DFT results

Compound  Space group  System  Functional  Remark  Result  experimental value
AlTaC$_{2}$  P3m1, #156  -  PBE  doubtful: it includes the strain energy of another functional's geometry  formation energy per atom 0.01 eV/atom  -
Mg$_{2}$Zn$_{3}$Se$_{5}$  R3m, #160  -  AM05  -  theoretical bandgap 1.65 eV  -
AlGa  P4/mmm, #123  under 8 GPa  PBE  -  cell parameter a 2.877 Å; c-axis length 3.841 Å; D$_{calc}$ 5.050 g/cm³; average nearest-neighbour interatomic distance 2.798 Å; minimum first-shell coordination distance d$_{min}$ of Ga 2.798 Å; longest Ga–neighbour distance in the first coordination sphere 2.877 Å  -
W$_{2}$MoS$_{9}$  Cmmm, #65  -  r2SCAN  -  near-Fermi-level density of states (DOS, window half-width ≈ 0.4 eV) 0.520 states/eV per atom  -
Mn2Fe3Pt3  Pmm2  -  PET-OMat-S (machine-learned potential)  -  wavenumber of the lowest-lying optical phonon at the Brillouin zone centre (negative if imaginary) 77.02 cm⁻¹  -
silicon carbide  Pmm2, #25  (100) plane strained biaxially by +1.5%  PBEsol  -  volume 10.8 Å³ per atom  unstrained SiC (27-layer polytype, R3m): volume = 10.34 Å³/atom (diffraction)
W5Co3Pt2  P4/mmm  +3% shear strain between [001] and [100]  LDA  -  near-Fermi-level density of states (DOS, window half-width ≈ 0.2 eV) 0.626 states/eV per atom; E$_{strained}$ − E$_{unstrained}$ 7.868 meV per atom; shear stress component 6.210 GPa  -
Mg2GeO4  Fd-3m  -  PBEsol  -  static dielectric constant κ 8.4  -
A-type lanthanum oxide  -  (0001) plane strained biaxially by +3%, remaining dimensions unchanged  PBE  without LO-TO splitting  highest phonon wavenumber at q = 0 (without LO–TO splitting) 411 cm⁻¹  unstrained La2O3 (P-3m1): highest zone-centre phonon = 408 cm⁻¹ (single crystal, Raman spectroscopy)
HgZnTe$_{2}$  P$\bar{4}$m2, #115  uniaxial strain ∥ [001]: -1.5%  Stillinger-Weber (force field)  -  E$_{strained}$ − E$_{unstrained}$ 0.820 meV per atom; σ$_{uniaxial}$ (tensile > 0) -0.561 GPa  -
SnGeSi$_{6}$  P$\bar{4}$2m, #111  under 0.5 GPa  PBE  without LO-TO splitting  highest phonon wavenumber at q = 0 (without LO–TO splitting) 461 cm⁻¹  -
Sc$_{2}$InN$_{3}$  P$\bar{3}$m1, #164  -  r2SCAN  -  theoretical bandgap 1.43 eV  -
Sr$_{2}$TiSnO$_{6}$  P4/m, #83  -  PBE  -  hole conductivity effective mass (directional harmonic mean) 1.134 mₑ  -
Mg$_{4}$ScCrO$_{7}$  P6$_{3}$/mmc, #194  -  r2SCAN  -  largest on-site spin moment 2.890 Bohr magnetons  -
GaBNSb  R3m, #160  under 3 GPa  PBEsol  -  ΔV/V -2.591 %  -
delta-titanium hydride  -  -  PBEsol  doubtful: the cell is unstable against strain in DFT  stiffness matrix element C11 127.5 GPa; stiffness matrix element C12 163.5 GPa; stiffness matrix element C44 -15.25 GPa  -